Simulation summary

| compound | space group | experiment | method | remark | volume [Å³/atom] |
|---|---|---|---|---|---|
| α-PbAlO(BO$_{3}$) | - | volume 11.33 Å³/atom (diffraction) | AM05 | - | 12 |
| rhombohedral NdAlO$_{3}$ | - | volume 10.69 Å³/atom (diffraction) | DFT-PBEsol | - | 11 |
| α-Bi$_{2}$Mo$_{3}$O$_{12}$ | - | volume 14.13 Å³/atom (296 K, diffraction) | DFT-PBE | it relaxed far from the starting structure | 15 |
| hexagonal YCo$_{3}$B$_{2}$ | #191 | volume 11.01 Å³/atom (diffraction) | revPBE | - | 11 |